r2SCAN+SOC predicts that Pd$_7$Ti in Fm$\bar{3}$m ((001)-plane biaxial strain: +3%) has a density of states within about 0.2 eV of the Fermi level of 0.942 states/eV per atom, an energy relative to the unstrained cell of 12.02 meV/atom and a mean in-plane stress, positive in tension of 4.322 GPa.
r2SCAN gives Cd$_2$HgSSe$_2$ in Cmc2$_1$ a density of 6.108 g/cm³, a mean distance to the nearest neighbour of 2.585 Å, a lattice constant a of 12.87 Å, a lattice constant b of 7.426 Å, a lattice constant c of 7.004 Å and a mean distance from the Cd site to its 4 nearest neighbours of 2.628 Å.
rev-vdW-DF2 predicts that Cl$_2$Mg$_2$Se in P$\bar{3}$m1 has a shear modulus (Hill average) of 16.99 GPa, a Young's modulus (Hill average) of 42.84 GPa, an elastic constant C11 of 87.88 GPa, an elastic constant C12 of 22.41 GPa and an elastic constant C13 of 11.25 GPa.
LDA gives cubic GaN a volume of 11 Å³ per atom. As measured, GaN (P63mc) has a volume of 11.52 Å³/atom (diffraction).